LiAgClBr (space group P4/mmm), -1.2% biaxial strain in the (100) plane by PBE+D3 -> average volume per atom 21.0 Å³/atom
HfSSe (space group P3m1, no. 156), +3% [0001]/[11̄00] shear strain by GW (G0W0 from LDA) -> theoretical lowest direct bandgap 2.239 eV
VWCAs (space group R3m) by PET-OMAD-S (machine-learned potential) -> elastic constant C44 53.55 GPa, ν (Hill average) 0.350, polycrystalline P-wave velocity 5.315 km s⁻¹, isotropic aggregate VS 2.556 km s⁻¹, θD from elastic constants 368.3 K
Mg₂Ni₃P (space group R3̄m, no. 166) by DFT-PBE -> formation energy per atom -0.49 eV atom⁻¹
lithium metathioborate (space group R3m, no. 160), pressure: 2 GPa by DFT-PBE -> average volume per atom 14.9 Å³/atom
LiNi (space group Pm-3m) by WC (remark: doubtful) -> mean carrier speed at the Fermi energy 3.424 10⁵ m/s
Mn₄Ga₃Al (space group Pmmm, no. 47), fixed Ti₄Ga₃Al cell by DFT-PBEsol -> total magnetic moment per atom 1.40 Bohr magnetons per atom
α-calcium metal, pressure: 4 GPa by DFT (LDA) -> density of electronic states g(E) within roughly 0.2 eV on either side of the Fermi level 0.924 states/eV per atom, mean carrier speed at the Fermi energy 2.584 10⁵ m/s
Mo₃Ru₆Co (space group P3m1, no. 156), biaxially strained by -1.5% in the (0001) plane by PET-OMat-S (machine-learned potential) -> E_strain 10.16 meV/atom, average in-plane normal stress (+ tensile, − compressive) -7.948 GPa
CoNi₂Si₆ (space group Immm, no. 71), biaxially strained by -0.75% in the (001) plane by DFT-PBEsol -> unit cell dimension a 3.755 Å, unit-cell edge length b 5.292 Å, lattice constant c 11.41 Å, crystal density 5.050 g/cc, mean nearest-neighbour (NN) spacing 2.296 Å, shortest Ni–X distance (X in the first shell) 2.306 Å
magnesium sulphide (space group P3m1, no. 156), biaxially strained by -1% in the (0001) plane by DFT (r2SCAN) -> minimum optical phonon frequency ω_min at the Γ point (imaginary modes negative) 35.40 cm⁻¹, average ε∞ 3.766, long-wavelength refractive index n∞ averaged over polarisation directions 1.941, birefringence (ne − no) 0.009; vs observed: unstrained MgS (Fm-3m): refractive index 2.268 (at 589 nm, 298 K); unstrained MgS (rock-salt, Fm-3m): electronic permittivity 5.11
WC-type tantalum monoarsenide, biaxially strained by +3% in the (0001) plane by DFT-PBE -> ε⊥ (normal to the (0001) plane) -2.263 %
TmHg (space group Pm3̄m, no. 221) by PET-OMat-S (machine-learned potential) (remark: without LO-TO splitting) -> highest optical phonon frequency at Γ 76 cm⁻¹
chalcopyrite CuAlSe2 (space group I-42d), -1.5% biaxial strain in the (001) plane by DFT-PBE -> E_strain 2.645 meV/atom, average in-plane normal stress (+ tensile, − compressive) -1.185 GPa
YAl₃Ga₂N₆ (space group P3m1, no. 156), biaxially strained by -1.2% in the (0001) plane by PET-OMat-S (machine-learned potential) -> E_strain 4.667 meV/atom, average in-plane normal stress (+ tensile, − compressive) -6.346 GPa
Cu₆MgO₄ (space group P6₃mc, no. 186) by rigid-ion Morse (force field) (remark: doubtful: it relaxed to a cell whose proportions differ from the given one's by over 8%) -> minimum optical phonon frequency ω_min at the Γ point (imaginary modes negative) -87.08 cm⁻¹
ferroelectric sodium nitrite, under uniaxial strain of -0.8% in the [010] direction by HSE06@PBE -> theoretical energy band gap 4.43 eV; vs observed: unstrained NaNO2 (Imm2): optical gap 3.14 eV (293.15 K, optical absorption edge)
HfZr₃O₈ (space group I4̄2m, no. 121) by DFT-PBE -> theoretical lowest direct bandgap 4.202 eV
Ni₄GeSi₃ (space group R3, no. 146), biaxially strained by -1.5% in the (0001) plane by DFT-PBEsol -> average volume per atom 11.4 Å³/atom
MgZn₄CoO₆ (space group P3m1, no. 156) by DFT-PBE (remark: not the ground state) -> formation energy per atom -1.48 eV atom⁻¹
LiCuCl2 (space group R-3m) by r2SCAN+D3(BJ) -> average volume per atom 16.2 Å³/atom
CuZnH₃ (space group Pm3̄m, no. 221), pressure: 6 GPa by r2SCAN+D3(BJ) -> DOS(EF) 0.170 states/eV per atom
SnSiC₂ (space group P6̄m2, no. 187), fixed GeSiC₂ cell by r2SCAN+rVV10 -> theoretical lowest direct bandgap 1.243 eV
Sc₅Al₂N₇ (space group R3̄m, no. 166) by PET-OMAD-S+D3(BJ) (machine-learned potential) -> compression modulus 227 GPa
hafnium disulphide, free-standing 2D crystal by DFT-PBEsol (remark: without LO-TO splitting) -> highest optical phonon frequency at Γ 324 cm⁻¹
TaNbW₂C₄ (space group P2/m, no. 10), biaxially strained by +1% in the (100) plane by DFT (r2SCAN) -> longest W–neighbour distance in the first coordination sphere 2.210 Å, ε⊥ (normal to the (100) plane) -0.842 %
Li₂PdIn (space group F4̄3m, no. 216), under uniaxial strain of -1% in the [111] direction by DFT-PBE -> DOS(EF) 0.381 states/eV per atom, mean carrier speed at the Fermi energy 8.718 10⁵ m/s, E_strain 0.503 meV/atom, uniaxial stress (tension positive) -0.927 GPa
CaZn5 (space group P6/mmm) by DFT-PBEsol -> average volume per atom 16.7 Å³/atom
LiAgTe (space group P4/nmm, no. 129) by PBE+SOC -> formation energy per atom -0.44 eV atom⁻¹
Ti₃VO₈ (space group Cm, no. 8) by DFT-PBEsol -> compression modulus 195 GPa
gamma′-Fe4N (space group Pm-3m), no spin by DFT-PBE -> average volume per atom 9.8 Å³/atom; vs observed: Fe4N (P-43m): volume 10.89 Å³/atom (diffraction)
BaPbF4 (space group P4/nmm) by PBE+D3(BJ) (remark: doubtful) -> harmonic mean of the directional hole effective masses 4.059 m₀